Calculated properties

According to rVV10, the (100) surface of Cu2Sb-type MnAlGe (P4/nmm) (5.8 Å film) has a DOS within ~0.2 eV of EF of 0.747 states/eV per atom, a spin polarization near EF of -15.79 % and a maximum local spin moment of 2.296 μB. At the LDA (VWN) level, the (0001) trigonal Cu2ZrP2 surface (#164) (18.3 Å thick) shows a computed bandgap of 0.0 eV. At the r²SCAN level, the (100) orthorhombic PtNiGe surface (#59) (5.6 Å thick) shows an electron work function of 4.9 eV. At the HSE06+D3(BJ) level, rhombohedral Mg2BeCd2Te5 (#160) shows a computed largest energy gap near the Fermi level of 2.110 eV and a computed HOMO-LUMO energy gap ΔEHL of 2.110 eV. According to GGA-PBE, the (111) surface of K2S (Fm-3m) (12.7 Å film) (remark: doubtful: it includes the strain energy of another functional's geometry) has a surface energy γ of 0.2 J m⁻². According to DFT-LDA, In4Sb3As (P-43m) has a computed bandgap of 0.0 eV. At the Stillinger-Weber (force field) level, monoclinic Zn3CdS2Se2 (#6) shows a Voigt–Reuss–Hill shear modulus of 36.91 GPa, a Young's modulus (Voigt–Reuss–Hill average) of 95.90 GPa, a frequency of the highest optical mode at Γ in the computed cell of 436.1 1/cm, an excess enthalpy over a mechanical mixture of R3m Zn2SSe and R3m Cd2SSe of 19.57 meV/atom, a Voigt-Reuss-Hill Poisson ratio ν_VRH of 0.299 and a polycrystalline longitudinal elastic wave velocity vl of 5.130 km s⁻¹. At the GGA-PBE level, the (11-20) hexagonal LiCl surface (#186) (11.8 Å thick) shows a surface energy γ of 0.2 J m⁻². According to GGA-PBEsol, a mercury dopant on an indium site in corundum-type In2S3 (1 of 12 replaced) has a substitutional energy of 2.3 eV. According to GGA-PBE, the (11-20) trigonal SnGe2SeTe2 surface (#156) (4.2 Å thick) has an average nearest-neighbor distance of 2.729 Å, a film thickness measured between the outermost atomic centers of 2.177 Å and a minimum atomic pair distance r_min of 2.596 Å. According to PBEsol+D3, zinc-blende MgSe (F-43m) has a computed bandgap of 2.4 eV. As measured, it has a band gap of 4.05 eV (zinc blende, 300 K). At the GGA-PBEsol level, a neutral zirconium-on-titanium antisite in trigonal ZrTi2N3 (#164) (supercell size: 24 atoms, reference: pure elements) shows a ΔEf of 0.3 eV. At the DFT-LDA level, orthorhombic ordered Mg0.8Cd0.2O (#71) shows a wavenumber of the lowest-lying optical phonon at the Brillouin zone centre (negative if imaginary) of 106.6 1/cm, an average high-frequency dielectric constant of 3.672 and a long-wavelength refractive index n∞ averaged over polarisation directions of 1.916. According to GGA-PBEsol, orthorhombic BiTaTe4 (#31) has a mean atomic volume of 31 Å³/atom. According to GGA-PBEsol, monoclinic SnSi3Ge2N8 (#6) has a density of 4.577 g/cm^3, an average nearest-neighbor distance of 1.776 Å, an a-axis lattice constant of 7.853 Å, a lattice constant b of 3.044 Å, a c-axis lattice parameter of 8.007 Å and a lattice angle β of the conventional cell of 119.3 °. According to GGA-PBE, an antimony dopant on a tin site (site 2 of 3) in orthorhombic ordered Sn0.75Ge0.25O2 (#47) (1 of 6 replaced) has a computed HOMO-LUMO energy gap ΔEHL of 0.000 eV. At the GGA-PBE level, orthorhombic Ba3ZrTiSnO9 (#38) shows a mean atomic volume of 14 Å³/atom. According to rigid-ion Morse (force field), triclinic SnGe2SiO8 (#2) has a compression modulus of 270 GPa. At the GGA-PBEsol level, NiAs-type PtSn (P63/mmc) shows an E_form of -0.6 eV atom⁻¹. In experiments on it, the formation enthalpy is -117 kJ/mol (give or take 0.022, at 298 K, by direct calorimetry). According to rev-vdW-DF2, tetragonal Ti2PdZn (#123) has a DOS within ~0.2 eV of EF of 1.038 states/eV per atom and a mean Fermi velocity ⟨vF⟩ of 2.746 10⁵ m/s. At the rev-vdW-DF2 level, a freestanding sheet of hexagonal BP (#194) (thickness 1 layer) shows an average nearest-neighbor distance of 1.854 Å, a z_max − z_min of the atomic positions of 0.000 Å and an a-axis lattice constant of 3.212 Å. At the Buckingham (force field) level, the (100) surface of rutile TiO2 (P42/mnm) (7.0 Å film) shows a surface energy γ of 2.1 J m⁻². In the lab, TiO2 (rutile, P42/mnm) shows a mean surface energy of 2.2 J/m² (anhydrous surface). According to GGA-PBE, the (100) monoclinic PtCu2 surface (#12) (7.9 Å thick) (remark: doubtful) has a DOS within ~0.2 eV of EF of 0.550 states/eV per atom. According to MACE-MPA-0 (machine-learned potential), Mg4CoNi (C222) has a Voigt–Reuss–Hill shear modulus of 23.88 GPa, a Young's modulus (Voigt–Reuss–Hill average) of 63.31 GPa, a frequency of the highest optical mode at Γ in the computed cell of 271.9 1/cm and an excess enthalpy over a mechanical mixture of P6222 Mg2Ni and P6222 Mg2Co of 13.41 meV/atom. At the GGA-PBE level, As substituting for C (next to 4 Si) in NbSiC2 (P3m1) (1 in 16) shows a substitutional energy of 1.3 eV. According to rev-vdW-DF2, a freestanding sheet of tetragonal CuSnO2 (#99) (2 ML) (remark: doubtful) has a DOS within ~0.2 eV of EF of 0.326 states/eV per atom. At the GGA-PBEsol level, the (001) baddeleyite-type HfO2 surface (7.8 Å thick) shows an EA of 3.0 eV. As measured, HfO2 (phase not stated) has an electron affinity of 2.5 eV. At the PET-OMAD-S (machine-learned potential) level, Sn substituting for Nb in rock-salt NbC (Fm-3m) (1 in 16) shows a substitutional energy of 4.9 eV. According to rev-vdW-DF2, a freestanding sheet of rhombohedral SnSb2Te4 (#166) (2 ML) has an average nearest-neighbor distance of 3.071 Å, a z_max − z_min of the atomic positions of 25.08 Å and a mean layer spacing of 13.96 Å. According to PET-OMat-S (machine-learned potential), the (110) orthorhombic ordered W0.5Mo0.5Si2 surface (#67) (3.9 Å thick) has a surface energy γ of 2.4 J m⁻². According to HSE06@PBE, the (010) monoclinic Al2B3P5 surface (#8) (3.4 Å thick) has an EA of 3.8 eV. According to r²SCAN, monoclinic InGaS3 (#9) has a CBM effective mass of 0.26 m0.